First-principles data

According to DFT (PBEsol), Ga2Al2P3As in Pm (+3.6% (100) biaxial strain, out-of-plane dimension fixed) has an average nearest-neighbour interatomic distance of 2.411 Å, a minimum distance from Al to its nearest neighbors of 2.415 Å and a first-shell Al bond distance (max.) of 2.463 Å.
At the DFT-LDA level, MnRu3Pt2Pd2 in Pmmm (remark: not the ground state; doubtful: it includes the strain energy of another functional's geometry) shows a ΔEf of 0.03 eV per atom.
According to DFT (PBE), HfMnB in P-62m (remark: doubtful: it includes the strain energy of another functional's geometry) has a ΔEf of -0.53 eV per atom.
At the DFT-LDA level, ordered Cr3Ga0.5Al0.5 in Pm-3 shows a density of states within about 0.2 eV of the Fermi energy of 0.668 states/eV per atom.
At the DFT (PBE) level, NbAl5 in P6_322 (+1.6% [0001] uniaxial strain) shows a volume of 16.5 A^3/atom.
According to HSE06@PBE, ordered Mg0.25Cd0.75Se in Amm2 has a calculated electronic band gap of 1.69 eV.
At the PET-OMAD-S (machine-learned potential) level, InGaAlP3 in P3m1 (-0.75% [1-100] uniaxial strain) shows a volume of 21.9 A^3/atom.
At the DFT (PBEsol) level, Ge2SnN4 in Pm shows a density of 5.572 g cm⁻³, an average nearest-neighbour interatomic distance of 1.868 Å, a lattice constant a of 8.227 Å, a b-axis length of 3.194 Å, a c-axis length of 8.250 Å and a ∠(a, c) of the conventional cell of 118.4 °.
According to r²SCAN+D4, aluminium phosphide in P6_3mc (at 10 GPa) has a volume of 18.6 A^3/atom.
At the DFT (PBE) level, Ba2AgSb in Fm-3m (+1% biaxial strain in the (110) plane) (remark: without LO-TO splitting) shows a highest phonon wavenumber at q = 0 (without LO–TO splitting) of 88 cm-1.
At the DFT (PBE) level, ordered Cd0.2Zn0.8S in I-4m2 (lattice fixed to that of CdZn4Se5) shows a calculated Eg (direct) of 1.216 eV. As measured, Cd0.2Zn0.8S (alloy, F-43m) has a band gap of 3.25 eV (film, 190 nm, optical absorption).
According to DFT (r2SCAN), Mg2Cd2S3Se in Cmmm (remark: doubtful: it includes the strain energy of another functional's geometry) has a ΔEf of -1.12 eV per atom.
According to rev-vdW-DF2, GST124 in R3m has a volume of 31.2 A^3/atom.
According to GW (G0W0@PBE), LaTiTaO6 in P312 has a calculated Eg (direct) of 5.335 eV.
According to MACE-MPA-0 (machine-learned potential), a sheet of HfSe2 (+2.4% uniaxial strain in its plane, at right angles to a shortest lattice vector) has an E_strained − E_unstrained of 4.566 meV atom⁻¹ and a uniaxial stress (tension positive) of 1.436 N/m.
At the DFT (PBE) level, Ga3AlP3As in Amm2 shows a volume of 21.5 A^3/atom.